First-principles data

Calculations on Tc3FeAl8 in P4/mmm, no. 123 with r2SCAN meta-GGA yield a density of 5.59 g/cm³, an energy above competing phases of 84 meV/atom, a cohesive energy of 4.74 eV/atom and a states at Fermi level of 0.52 per eV per atom.
Calculations on La2CuRhO6 in P21/c, no. 14 with HSE06 hybrid DFT yield a computed least direct gap of 0.91 eV.
With r2SCAN meta-GGA, we obtain for WC-type ZrSe a net magnetic moment of 0.00 μB per atom.
Calculations on Ag8Hg4Sn3MoTe8Se8 in C2 with r2SCAN+rVV10 yield a net magnetic moment of 0.00 μB per atom.
Calculations on Ti5Si3Te in C2/c with r2SCAN meta-GGA yield a net magnetic moment of 0.00 μB per atom.
Calculations on mullite-type Bi2Ga4O9 with r2SCAN meta-GGA yield a density of 7.14 g/cm³, an energy above competing phases of -21 meV/atom and a cohesive energy of 4.61 eV/atom.
Calculations on In2SCl4 in P-1, no. 2 with HSE06 hybrid DFT yield a computed band gap of 3.55 eV.
Calculations on PdPtIn2 in P-3m1, no. 164 with r2SCAN meta-GGA yield a volume of 20.3 Å³ per atom.
With r2SCAN meta-GGA, we obtain for Ti2VSi2 in P4/mbm, no. 127 (remark: the magnetic order is undecided) a largest atomic moment of 0.59 μB, a magnetisation of 0.00 T, a size of the spin polarisation at Fermi level of 0.00 % and a lead of parallel spins over the best other order of -3 meV per magnetic atom.
Calculations on Sm5ZrN6(11-20) in P63/mmc, no. 194 with r2SCAN meta-GGA yield a surface energy of 1.84 J/m².
Calculations on YFe2 in P-3m1, no. 164 with r2SCAN+rVV10 yield a formation energy of 0.27 eV per atom.
With r2SCAN meta-GGA, we obtain for Y4Mg3Si2(012) in P2/m, no. 10 a surface energy of 0.96 J/m².
With HSE06 hybrid DFT, we obtain for Zn5Re2N8 in P-4, no. 81 a volume of 13.0 Å³ per atom.
With r2SCAN meta-GGA, we obtain for Pt4CuAu4Hg3 in P3m1, no. 156 a density of 18.17 g/cm³, an energy above competing phases of 159 meV/atom, a cohesive energy of 3.41 eV/atom and a states at Fermi level of 0.56 per eV per atom.
With r2SCAN+U, we obtain for CuRu2O6 in Immm a shear modulus of 104 GPa and a Young's modulus of 265 GPa.
With an optimally tuned hybrid with spin-orbit coupling, we obtain for OsSbS in Fdd2, no. 43 a computed band gap of 1.09 eV. Experiment gives OsSbS (P21/c) a band gap of 1.2 eV (powder, 300 K, handbook value).